First-principles data

Within evGW0, NaTl₂ScF₆ (Fm3̄m) is found to have a calculated bandgap of 7.58 eV. ordered Ca₃GeSe₁.₅S₂.₅ (Cm) was studied in HSE06, where its calculated bandgap equals 1.54 eV. Within HSE06, CsCuSe4 (P212121) is found to have a calculated bandgap of 1.89 eV. layered lithium cobalt oxide (R3̄m) was studied in HSE06, where its calculated bandgap equals 4.24 eV. Rb₂Tl₃InCr₆O₂₄ (P3̄) was studied in HSE06, where its calculated bandgap equals 3.10 eV. When Na3PS4 (P-421c) is measured, the band gap is 4.05 eV (powder, UV-vis diffuse reflectance). Na₃PS₄ (sodium thiophosphate) (I4̄3m) was studied in DD-RSH-CAM, where its calculated bandgap equals 4.49 eV. As measured, PtGa2 (Fm-3m) has a band gap of 0 eV (CaF2 type, a metal, no gap). fluorite-type PtGa₂ (Fm3̄m) was studied in PBEsol, where its calculated bandgap equals 0.00 eV. Within HSE06, CuHS (Pnma) is found to have a calculated bandgap of 1.93 eV. Within r2SCAN+rVV10, Cs₂TeSe₄ (Cmcm) is found to have a calculated bandgap of 1.15 eV. Within HSE06, Ag₇CuI₅Br₃ (R3m) is found to have a calculated bandgap of 2.26 eV. Within r2SCAN, CsCl-type IrGa (Pm3̄m) is found to have a calculated bandgap of 0.00 eV. As measured, Cs2NaInCl6 (Fm-3m) has an optical gap of 4.9 eV (powder, UV-vis absorption). elpasolite cesium sodium indium chloride was studied in DD-RSH-CAM with spin-orbit coupling, where its calculated bandgap equals 6.69 eV.